Calculated properties

r²SCAN predicts that KCaZrTaO6 in F-43m (at p = 4 GPa) has a unit cell dimension a of 8.063 Å, a D_calc of 5.668 g/cm^3, a mean nearest-neighbor separation of 2.155 Å, a smallest first-neighbour distance of calcium of 2.851 Å, a longest center-to-vertex distance in the Ca coordination polyhedron of 2.851 Å and a ΔV/V_0 of -2.045 %.
PBE predicts that Hf2ZrNbN4 in P2/m (-2.4% isotropic strain within the (001) plane) has a unit cell dimension a of 5.397 Å, a b-axis lattice constant of 3.115 Å, a lattice constant c of 5.657 Å, a D_calc of 11.00 g/cm^3, a mean nearest-neighbor separation of 2.225 Å and a smallest first-neighbour distance of hafnium of 2.207 Å.
r²SCAN predicts that Hf2Ti4C3N3 in Cm has a unit cell dimension a of 16.05 Å, a b-axis lattice constant of 3.115 Å, a lattice constant c of 5.393 Å, a D_calc of 8.188 g/cm^3, a mean nearest-neighbor separation of 2.172 Å and a cell angle beta (conventional cell) of 109.6 deg.
PBE predicts that a sheet of MoSeTe (+1.2% uniaxial strain in its plane, at right angles to a shortest lattice vector) has a unit cell dimension a of 3.429 Å, a b-axis lattice constant of 6.009 Å, a mean nearest-neighbor separation of 2.610 Å, a vertical distance between the top and bottom atoms of 3.647 Å, a smallest first-neighbour distance of molybdenum of 2.550 Å and a longest center-to-vertex distance in the Mo coordination polyhedron of 2.744 Å.
r2SCAN+D3(BJ) predicts that AlB3N4 in Imm2 (at 2 GPa) has a unit cell dimension a of 2.622 Å, a b-axis lattice constant of 12.78 Å, a lattice constant c of 4.677 Å, a D_calc of 2.446 g/cm^3, a mean nearest-neighbor separation of 1.490 Å and a smallest first-neighbour distance of aluminum of 1.648 Å.
PBEsol predicts that LiNa2CuSe2 in P-6m2 (-0.5% biaxial strain in the (0001) plane) has a unit cell dimension a of 4.134 Å, a lattice constant c of 7.941 Å, a D_calc of 3.877 g/cm^3, a mean nearest-neighbor separation of 2.622 Å, a smallest first-neighbour distance of sodium of 3.092 Å and a longest center-to-vertex distance in the Na coordination polyhedron of 3.118 Å.
r²SCAN gives Na2Zn2O3 in P21/c a unit cell dimension a of 5.797 Å, a b-axis lattice constant of 5.870 Å, a lattice constant c of 5.937 Å, a D_calc of 4.193 g/cm^3, a mean nearest-neighbor separation of 2.049 Å and a cell angle beta (conventional cell) of 118.2 deg.
PBE predicts that CsYHf2O6 in P4/mmm has a unit cell dimension a of 4.135 Å, a lattice constant c of 8.265 Å, a D_calc of 7.928 g/cm^3 and a mean nearest-neighbor separation of 2.215 Å.
PBE predicts that Sr2RuNbO6 in P4/mmm has a unit cell dimension a of 4.033 Å, a lattice constant c of 7.974 Å, a D_calc of 5.957 g/cm^3, a mean nearest-neighbor separation of 2.137 Å, a smallest first-neighbour distance of strontium of 2.711 Å and a longest center-to-vertex distance in the Sr coordination polyhedron of 2.966 Å.
PBE predicts that Mg6CdFeO8 in P4/mmm (-0.5% isotropic strain within the (001) plane) has a unit cell dimension a of 4.358 Å, a lattice constant c of 8.696 Å, a D_calc of 4.444 g/cm^3, a mean nearest-neighbor separation of 2.128 Å, a smallest first-neighbour distance of cadmium of 2.179 Å and a longest center-to-vertex distance in the Cd coordination polyhedron of 2.306 Å.
PBEsol gives Ta2O5 (tantalum(V) oxide) in Pmmn a unit cell dimension a of 3.845 Å, a b-axis lattice constant of 13.02 Å, a lattice constant c of 3.867 Å and a D_calc of 7.584 g/cm^3. In experiments on Ta2O5 (phase not stated), the density is 8.2 g/cm³ (given as specific gravity).
PBE gives Dy3Mn2Sn9 in Immm a unit cell dimension a of 4.307 Å, a b-axis lattice constant of 12.80 Å and a lattice constant c of 12.86 Å.
PBE predicts that Er2Fe3Sn5 in Ibam has a unit cell dimension a of 10.17 Å, a b-axis lattice constant of 13.27 Å and a lattice constant c of 6.087 Å.
PBEsol predicts that In3P2Sb in P3m1 has a unit cell dimension a of 4.293 Å, a lattice constant c of 10.57 Å, a D_calc of 5.200 g/cm^3, a mean nearest-neighbor separation of 2.582 Å, a smallest first-neighbour distance of phosphorus of 2.531 Å and a longest center-to-vertex distance in the P coordination polyhedron of 2.596 Å.
LDA gives TmAgGe in P-62m (-4.5% isotropic strain within the (0001) plane) a unit cell dimension a of 6.593 Å, a lattice constant c of 4.370 Å, a D_calc of 10.58 g/cm^3, a mean nearest-neighbor separation of 2.663 Å, a smallest first-neighbour distance of germanium of 2.553 Å and a longest center-to-vertex distance in the Ge coordination polyhedron of 2.934 Å. Experimentally, unstrained TmAgGe (hexagonal AlNiZr-type (ordered Fe2P), P-62m) has a = 7.05, c = 4.14 Å (300 K, powder X-ray diffraction).
PBEsol gives TaCo3 in R-3m a unit cell dimension a of 5.089 Å, a lattice constant c of 18.50 Å, a D_calc of 12.88 g/cm^3, a mean nearest-neighbor separation of 2.457 Å, a smallest first-neighbour distance of cobalt of 2.400 Å and a longest center-to-vertex distance in the Co coordination polyhedron of 2.689 Å. Experiment gives it a = 5.186, c = 18.87 Å (diffraction). Experiment gives TaCo3 (α, Cu3Au type, Pm-3m) a density of 12.25 g/cm³ (X-ray density, metastable phase, X-ray diffraction).
PBEsol gives InGaO3 in R-3 (+1.2% isotropic strain within the (0001) plane) a unit cell dimension a of 5.305 Å, a lattice constant c of 13.97 Å, a D_calc of 6.805 g/cm^3, a mean nearest-neighbor separation of 2.001 Å, a smallest first-neighbour distance of gallium of 1.971 Å and a longest center-to-vertex distance in the Ga coordination polyhedron of 2.085 Å.
r²SCAN gives HgV2P4O14 in P-1 a unit cell dimension a of 4.836 Å, a b-axis lattice constant of 6.935 Å, a lattice constant c of 8.052 Å, a D_calc of 4.182 g/cm^3, a mean nearest-neighbor separation of 1.589 Å and a smallest first-neighbour distance of vanadium of 1.935 Å. As measured, it has a = 4.848, b = 6.892, c = 8.077 Å (single crystal, single-crystal X-ray diffraction, on the paper's own axes).
PBE gives a sheet of MoSe2 a unit cell dimension a of 3.323 Å, a mean nearest-neighbor separation of 2.543 Å, a vertical distance between the top and bottom atoms of 3.340 Å, a smallest first-neighbour distance of selenium of 2.543 Å and a longest center-to-vertex distance in the Se coordination polyhedron of 2.543 Å.
PBE predicts that NbMo3N4 in P-6m2 (+1% isotropic strain within the (0001) plane) has a unit cell dimension a of 2.908 Å, a lattice constant c of 22.78 Å, a D_calc of 8.695 g/cm^3, a mean nearest-neighbor separation of 2.197 Å, a smallest first-neighbour distance of molybdenum of 2.190 Å and a longest center-to-vertex distance in the Mo coordination polyhedron of 2.197 Å.
LDA gives TaVSi4 in P2 a unit cell dimension a of 4.610 Å, a b-axis lattice constant of 12.80 Å, a lattice constant c of 4.629 Å, a D_calc of 7.223 g/cm^3, a mean nearest-neighbor separation of 2.484 Å and a cell angle beta (conventional cell) of 119.7 deg.
PBEsol gives ScZrRu3Ni3 in P-4m2 (ε_[110] = +0.8%, uniaxial) a unit cell dimension a of 3.858 Å, a lattice constant c of 7.363 Å, a D_calc of 9.328 g/cm^3, a mean nearest-neighbor separation of 2.647 Å, a smallest first-neighbour distance of zirconium of 2.690 Å and a longest center-to-vertex distance in the Zr coordination polyhedron of 2.738 Å.
PBEsol gives AuAg3In2 in P-6m2 a unit cell dimension a of 4.729 Å, a lattice constant c of 5.734 Å, a D_calc of 11.22 g/cm^3, a mean nearest-neighbor separation of 2.765 Å, a smallest first-neighbour distance of indium of 2.731 Å and a longest center-to-vertex distance in the In coordination polyhedron of 3.091 Å.
PBE predicts that periclase (magnesia) (ε_[111] = +3%, uniaxial) has a unit cell dimension a of 4.286 Å, a D_calc of 3.402 g/cm^3, a mean nearest-neighbor separation of 2.143 Å, a smallest first-neighbour distance of magnesium of 2.143 Å, a longest center-to-vertex distance in the Mg coordination polyhedron of 2.143 Å and an average strain perpendicular to the loading direction of -0.363 %. In the lab, unstrained MgO (NaCl type, Fm-3m) shows a = 4.21 Å (273 K, regression of lattice parameter data, value at 0 C). In the lab, unstrained MgO (periclase, Fm-3m) shows a density of 3.58 g/cm³ (298 K).
r²SCAN gives AuGaNCl in R3m a unit cell dimension a of 3.212 Å, a lattice constant c of 20.75 Å, a D_calc of 8.494 g/cm^3 and a mean nearest-neighbor separation of 2.371 Å.
PBE gives ScAuGe in F-43m a unit cell dimension a of 6.284 Å, a D_calc of 8.419 g/cm^3 and a mean nearest-neighbor separation of 2.721 Å.
PBE predicts that CoB (cobalt monoboride) in Pnma (ε_[010] = +2.4%, uniaxial) has a unit cell dimension a of 5.125 Å, a b-axis lattice constant of 3.138 Å, a lattice constant c of 3.900 Å, a D_calc of 7.385 g/cm^3, a mean nearest-neighbor separation of 1.972 Å and a smallest first-neighbour distance of cobalt of 2.069 Å. Measurements on CoB (Pnma) find a = 5.25, b = 3.042, c = 3.956 Å (powder X-ray diffraction, on the paper's own axes). Measurements on unstrained CoB (Pnma) find a density of 7.25 g/cm³ (291 K).
PBEsol predicts that Ti2PdNiSi4 in Pm (at p = 4.5 GPa) has a unit cell dimension a of 4.699 Å, a b-axis lattice constant of 3.683 Å, a lattice constant c of 6.217 Å, a D_calc of 5.764 g/cm^3, a mean nearest-neighbor separation of 2.386 Å and a smallest first-neighbour distance of silicon of 2.341 Å.
PBE gives SrZrGaSb in Amm2 a unit cell dimension a of 4.041 Å, a b-axis lattice constant of 4.218 Å, a lattice constant c of 12.95 Å, a D_calc of 5.573 g/cm^3, a mean nearest-neighbor separation of 2.916 Å and a smallest first-neighbour distance of zirconium of 2.921 Å.
PBEsol gives SnGe3Si2N8 in Imm2 (-1% biaxial strain in the (001) plane) a unit cell dimension a of 5.738 Å, a b-axis lattice constant of 5.780 Å, a lattice constant c of 8.315 Å, a D_calc of 6.080 g/cm^3, a mean nearest-neighbor separation of 1.912 Å and a smallest first-neighbour distance of silicon of 1.878 Å.
PBEsol gives ordered Hf0.9Zr0.1 in P-6m2 a unit cell dimension a of 3.161 Å, a lattice constant c of 25.00 Å, a D_calc of 13.03 g/cm^3 and a mean nearest-neighbor separation of 3.088 Å.
PBEsol gives Ti2Ta2Co5Ni in P4mm a unit cell dimension a of 3.009 Å, a lattice constant c of 13.99 Å, a D_calc of 10.63 g/cm^3 and a mean nearest-neighbor separation of 2.523 Å.